{"formula": "SbGaO₃", "sg": "Pnma", "case": "cell parameters taken from SbInO₃", "xc": "HSE06+BSE", "R(589 nm) [%]": 19.45, "refractive index n (λ = 589 nm)": 2.578}
{"formula": "LaSeO", "sg": "Cmce", "xc": "HSE06", "theoretical lowest direct bandgap [eV]": 2.311, "median energy of optical transitions [eV]": 6.564}
{"formula": "Tl2TeO2F4", "sg": "I4/m", "xc": "LDA", "electron effective mass m* [m₀]": 0.88}
{"formula": "Rh₃IrAl₄", "sg": "P4/mmm", "case": "biaxial ε_∥ = -1%, (110) plane", "xc": "r2SCAN", "average DOS within approximately ±0.2 eV of the Fermi level [states/eV per atom]": 0.260, "energy difference ΔE with respect to the unstrained lattice [meV atom⁻¹]": 3.673, "average in-plane stress (tensile positive) [GPa]": -4.489}
{"formula": "CrPt₉Ag₂", "sg": "P4/mmm", "case": "(001)-layered antiferromagnetic order", "xc": "PBEsol", "unit-cell parameter a [Å]": 3.911, "lattice constant c [Å]": 11.74, "D_calc [g/cm3]": 18.71, "mean nearest-neighbor separation [Å]": 2.732}
{"formula": "BaAl₂HfO₆", "sg": "R3̄", "xc": "r2SCAN", "ΔH_f [eV atom⁻¹]": -3.42}
{"formula": "Ni₅GaP", "sg": "P4/mmm", "xc": "MACE-MPA-0 (machine-learned potential)", "remark": "without LO-TO splitting", "highest optical phonon frequency at Γ [cm⁻¹]": 379}
{"formula": "CoPtNi₂Al₄", "sg": "P4mm", "xc": "r2SCAN", "elastic constant C13 [GPa]": 161.8, "elastic constant C33 [GPa]": 240.8, "elastic constant C44 [GPa]": 123.5, "largest single-site spin moment (m_max) [μ_B]": 0.823, "element-resolved orbital moment for the most magnetic element [μ_B]": 0.021, "Hill-averaged Poisson ratio": 0.322}
{"formula": "NbPt₄Se₈Te₂", "sg": "P3m1", "case": "2 GPa", "xc": "r2SCAN+rVV10", "average DOS within approximately ±0.4 eV of the Fermi level [states/eV per atom]": 0.334}
{"formula": "Pu4As3P", "sg": "Pm-3m", "case": "+0.5% biaxial strain in the (001) plane", "xc": "PBEsol", "D_calc [g/cm3]": 10.84, "mean nearest-neighbor separation [Å]": 2.858, "shortest As–X distance (X in the first shell) [Å]": 2.858, "first-shell As bond distance (max.) [Å]": 2.874, "ε_zz (z normal to the (001) plane) [%]": -0.056}
{"formula": "ZrMn₂P₂", "sg": "I4/mmm", "xc": "LDA (VWN)", "theoretical E_gap [eV]": 0.00}
{"formula": "Pr2O2Se", "sg": "P-3m1", "experiment": "volume = 19.57 Å³/atom (diffraction)", "xc": "PBEsol", "average volume per atom [Å3/atom]": 18.4}
{"formula": "Ge₅Si₁₀C", "sg": "P3m1", "case": "biaxial ε_∥ = +2%, (0001) plane", "xc": "r2SCAN", "average DOS within approximately ±0.4 eV of the Fermi level [states/eV per atom]": 0.057, "energy difference ΔE with respect to the unstrained lattice [meV atom⁻¹]": 10.73, "average in-plane stress (tensile positive) [GPa]": 4.223}
{"formula": "PdAu6Sn", "sg": "I4/mmm", "case": "on the lattice of PdAu6Ga", "xc": "r2SCAN", "bulk modulus B_0 [GPa]": 184}
{"formula": "FePd2Au", "sg": "P4/mmm", "case": "spins 120° spiral", "xc": "LDA", "average DOS within approximately ±0.4 eV of the Fermi level [states/eV per atom]": 0.832, "largest single-site spin moment (m_max) [μ_B]": 2.888, "ΔE vs. the FM-start solution [meV per Fe atom]": 89.71}
{"formula": "NaMnO₂", "sg": "P1̄", "xc": "r2SCAN", "magnetization M [μB/atom]": 0.00}